post-perovskite MgGeO3 in #63 by PBEsol0 → calculated band gap 5.38 eV [experimental value: MgGeO3 (Pbca): optical gap 5.68 eV (polycrystal, 295 K, diffuse reflectance)]
Zr4FeCo in I422 by LDA (VWN) → calculated band gap 0.00 eV
Al2SeS in Cmmm, 3 + 3 superlattice by TASK → calculated band gap 1.39 eV
scheelite-type CaSeO4 by r²SCAN (remark: doubtful) → calculated band gap 4.31 eV
HfNbSeSTe2 in #156, 1/1 superlattice by HSE → calculated band gap 0.00 eV
CsKCAs2 in #8, 3/3 superlattice by HSE → calculated band gap 1.90 eV
Cu3AsSe2S2 in #35, 1/1 superlattice by GGA-PBEsol → calculated band gap 0.00 eV
AlB2 in P6/mmm by GGA-PBEsol → calculated band gap 0.00 eV
NiGe2 in #225 by HISS → calculated band gap 0.00 eV
FeMoCoPt in #129, 1/1 superlattice by WC → calculated band gap 0.00 eV
BSe, sheet, two layers, turned 180°, Se over Se by r²SCAN+rVV10 → calculated band gap 2.77 eV
AlSiP in #156 by HSE → calculated band gap 1.68 eV
CaIrO3-type MgSiO3 by HSE → calculated band gap 7.04 eV [experimental value: MgSiO3 (enstatite, Pbca): band gap 8.8 eV (300 K, normal-incidence specular reflectance)]
V4InGaC2 in #187, 1/1 superlattice by SCAN → calculated band gap 0.00 eV
Pt2NiGa in I4/mmm by HSE03 → calculated band gap 0.00 eV
NiPtGe4 in #10, 1/1 superlattice by HSE → calculated band gap 0.00 eV
hexagonal GaP by HSE03 → calculated band gap 1.97 eV [experimental value: GaP (P63mc): band gap 2.19 eV (nanostructure, film, 10 K, photoluminescence excitation)]
LaPdGa2 in #63 by PBEsol+DMFT → calculated band gap 0.00 eV
Hf3Zr3FeSe2 in #189, 1/1 superlattice by HSE12 → calculated band gap 0.00 eV
Zn2InGaP2O2 in #6, 1/1 superlattice by r²SCAN → calculated band gap 0.00 eV
LaFeO3 in #221 by WC → calculated band gap 0.00 eV
AlGaTeSSe in #7, 2/2 superlattice by r²SCAN → calculated band gap 2.31 eV
GeSeS in P21/c, 2 + 2 superlattice by HSE06+D3 → calculated band gap 2.74 eV
TiCu3 in Pmmn by GGA-PBEsol → calculated band gap 0.00 eV
LaYTa2O8 in #8, 1/1 superlattice by HSE → calculated band gap 4.94 eV
Sc2BiSb in #156, 2/2 superlattice by mBEEF → calculated band gap 0.00 eV
Cu3Ag3In2 in #166, 1/1 superlattice by SG4 → calculated band gap 0.00 eV
HfSnPb in #38, 1/1 superlattice by LAK → calculated band gap 0.00 eV
3R-TaS2 by HSE06+D3(BJ) → calculated band gap 0.00 eV
BaSrNi2S6 in P-3m1, 2 + 2 superlattice by DFT-LDA → calculated band gap 0.00 eV
Ta3W3Au2 in #155, 1/1 superlattice by HSE → calculated band gap 0.00 eV
SnSeS in #24, 1/1 superlattice by GW (G0W0 from HSE06) (remark: doubtful: the k-mesh, or the interpolation on it, may be too coarse) → calculated band gap 3.26 eV [experimental value: SnSeS (alloy, P-3m1): band gap 1.59 eV (nanostructure, diffuse reflectance)]